PET-OMat-S (machine-learned potential) run on erbium oxide fluoride (Cmme) finished: average volume per atom = 12 Å³ per atom
r2SCAN+D3(BJ) run on CH₃N₃O₂S (P-1), at 0.5 GPa finished: average volume per atom = 11 Å³ per atom; vs expt.: CH3N3O2S (P-1) at ambient pressure: volume 11.45 Å³/atom (120 K, diffraction)
DFT-PBEsol run on I₄In₃Rb (Cmmm) finished: average volume per atom = 42 Å³ per atom
DFT-r2SCAN run on hafnium silicon selenide (P4/nmm), +2% biaxial strain in the (100) plane finished: average volume per atom = 19 Å³ per atom; vs expt.: unstrained HfSiSe (P4/nmm): volume 18.27 Å³/atom (diffraction)
DFT-r2SCAN run on Bi₂OSSr₅ (P4/mmm) finished: average volume per atom = 32 Å³ per atom
DFT-HSE06 run on Co7AgCuSn3 (Imm2) finished: average volume per atom = 15 Å³ per atom
DFT-PBEsol run on AgBa₂O₆Sb (I4/m), -2.4% uniaxial strain along [001] finished: average volume per atom = 14 Å³ per atom
PET-OMat-S (machine-learned potential) run on CoIrRu (P3m1) finished: average volume per atom = 13 Å³ per atom